Calculated properties

(110)-oriented PdAg₂F₅ surface [#15], 9.6 Å film | PBEsol | electron affinity (EA): 5.38 eV
Mo2RuTe4 [P-1], (010) surface, 13.9 Å film | LAK | electron affinity (EA): 4.32 eV
Ga6Te5Se, Hg substituting for Ga (site 2 of 6) in a sheet, 1 in 18 | r2SCAN+D3(BJ)-ATM (remark: doubtful) | electron affinity (EA): 4.97 eV
(001)-oriented Ba₂In₂O₅ surface [#12], 17.8 Å film | r2SCAN+D3(BJ)-ATM | electron affinity (EA): 3.36 eV
(001)-oriented KScTi₂O₆ surface [#15], 11.7 Å film | WC | electron affinity (EA): 2.27 eV
(100)-oriented ZnP₂ surface [#33], 4.6 Å film | HSE06 | electron affinity (EA): 3.12 eV
(110)-oriented NaCl-type SnSe surface, 12.6 Å film | LDA | electron affinity (EA): 4.36 eV [measured: SnSe (orthorhombic (GeS-type, Pnma)): electron affinity 4.03 eV ((100) face, photoemission plus optical absorption)]
(112̄0)-oriented YAlCO surface [#186], 8.6 Å film | HSE06 | electron affinity (EA): 1.75 eV